Calculated properties

- IrAl5Ga2O12 in R3: HSE06 ΔE_f -2.49 eV per atom
- Ti3Be2O8 in Cmce: r2SCAN calculated density 3.92 g/cm3, formation energy with respect to competing phases 133 meV/atom, crystal binding energy relative to isolated atoms 6.50 eV per atom
- V3In2MgAgO12 (130) surface in C2/c: PBEsol surface energy γ 0.68 J/m^2
- Al2CS in P-4m2: r2SCAN formation energy with respect to competing phases 48 meV/atom
- Hf4CsSi6Te2 in Cmmm: r2SCAN+rVV10 volume per atom 20.5 Å^3/atom
- Ti2LiO2N in P6_3/mmc: r2SCAN crystal binding energy relative to isolated atoms 6.12 eV per atom, D(E_F) 0.28 per eV per atom
- Be3ZnSe4 in I-42m, As replacing Se: the study of a defect (r2SCAN, against HSE06's band edges, with one trapped carrier's self-interaction removed) E_form (mid-gap Fermi level, growth conditions favoring the defect) 0.47 eV
- CaMnAlO4 in Pnma: r2SCAN+U largest atomic magnetic moment 3.34 μ_B, spontaneous magnetization 0.00 T, magnetic energy difference ΔE = E_other − E_FM (lowest-energy other order) -38 meV per magnetic atom
- Au7Ir3Zr5 in Cmcm: r2SCAN ΔE_f -0.71 eV per atom
- Ba2Cu5Si2 in C2/m, (001) surface: RPBE DFT-RPBE adsorption energy E_ads of N 0.33 eV, DFT-RPBE N2 adsorption energy -0.32 eV, ΔE_N* − ΔE_N2* from RPBE 0.65 eV
- Zr2CaSrO6 in R-3: r2SCAN calculated density 4.71 g/cm3, formation energy with respect to competing phases 45 meV/atom, crystal binding energy relative to isolated atoms 6.78 eV per atom
- Mn5BiPb4Te10 in C2/m: r2SCAN+rVV10 ΔE_f -0.42 eV per atom
- gamma-gallium(II) selenide (0001) surface: r2SCAN+rVV10 surface energy γ 0.13 J/m^2
- Zr8O3N6 in R-3m: r2SCAN bulk modulus K 134 GPa
- cesium perrhenate (CsReO4) in Pbcn, (010) surface plane: r2SCAN+rVV10 E_vac − E_VBM 7.54 eV
- CH3NH3TlGe2Cl6 in P1: HSE06 theoretical smallest direct band-gap energy E_g,dir 3.40 eV
- MgZn3O4 in P63mc: r2SCAN bulk modulus K 143 GPa
- Pt2Nb3B7 (01-19) surface in P-3m1: r2SCAN surface energy γ 1.54 J/m^2
- vanadium monosulfide (VS) in P6_3/mmc: r2SCAN+rVV10 shear modulus 68 GPa, elastic modulus 167 GPa
- lead aluminate (PbAl2O4) in Cm: r2SCAN electronic dielectric constant 3.71, lowest zone-centre optical mode frequency 42 1/cm, highest Γ-point phonon frequency including LO–TO splitting 946 1/cm
- wurtzite aluminum arsenide in P6_3mc: r2SCAN+rVV10 volume per atom 22.7 Å^3/atom; vs measured: AlAs (F-43m): volume 22.67 Å³/atom (diffraction)
- rock-salt barium monoxide: r2SCAN orientationally averaged coefficient of linear thermal expansion α_L at room temperature from fully quasiharmonic r²SCAN calculations 16.7 10⁻⁶/K, degree of cancellation of the positive thermal expansivity contribution by negative-γ phonon modes at room temperature (r2SCAN meta-GGA) 0.00 %; vs measured: linear thermal expansion coefficient 12.8 10⁻⁶/K (NaCl type, mean coefficient on heating, labelled alpha-1000)
- SnIr2Hf2Te (112) surface in P-4m2: RPBE DFT-RPBE adsorption energy E_ads of C 2.94 eV
- Hf8Cd2Al2N5 in P-3m1: r2SCAN elongation of the equilibrium crystal habit 1, flatness of the Wulff polyhedron 1.32, surface area fraction of the dominant form on the equilibrium crystal shape 31 %, weighted surface energy γ̄ (Wulff shape) 1.56 J/m^2, E_f of a 5 nm nanoparticle -0.963 eV per atom, sphericity Ψ of the equilibrium particle shape 0.91